Compound; Space group; Case; Theory; Result; expt.
Ti₂NbC₂N(10-10) slab; P6₃/mmc, no. 194; -; DFT (PBEsol); surface formation energy 2.40 J/m²; -
ScPtAs; F-43m; (331) surface; DFT (r2SCAN); surface formation energy 1.54 J/m²; -
stannite Ag₂ZnSnS₄(110) slab; -; -; r2SCAN+rVV10; surface formation energy 0.62 J/m²; -
ZnGaSnAs₃; P2₁, no. 4; -; r2SCAN+rVV10; "ρ_calc 5.49 g cm⁻³; energy relative to competing phases 17 meV/atom; E_coh per atom 3.18 eV atom⁻¹"; -
orthorhombic KAlO₂; -; -; r2SCAN+rVV10; V/N 14.1 Å^3/atom; volume = 14.35 Å³/atom (300 K, diffraction)
ordered Mg₀.₇₅Cd₀.₂₅Sb₂; C222, no. 21; temperature: 600, bands: hse06, carriers: holes, doping: 19; phonons at Γ and the response to a field (r2SCAN+rVV10); "static dielectric constant used in AMSET 18.8; ħω_po 15 meV"; -
Zr₃SeS₅; Pnma, no. 62; -; r2SCAN+rVV10; total magnetic moment per atom 0.00 μ_B/atom; -
Ti3V5Al; Imm2; -; DFT (PBEsol); K0 151 GPa; -
TlCuHfTe₃; Pnma, no. 62; -; hybrid DFT (HSE06); theoretical smallest valence-to-conduction band separation at the same k-point 0.64 eV; -
Ra4PdPt4Cd; C2/m; -; anisotropic Eliashberg theory in r2SCAN; Tc within anisotropic Migdal-Eliashberg theory at the r2SCAN level 0.0 K; -
CoNi; R-3m, no. 166; -; DFT (r2SCAN); V/N 10.6 Å^3/atom; -
HfN; P6₃/mmc, no. 194; -; DFT (PBEsol); total magnetic moment per atom 0.00 μ_B/atom; -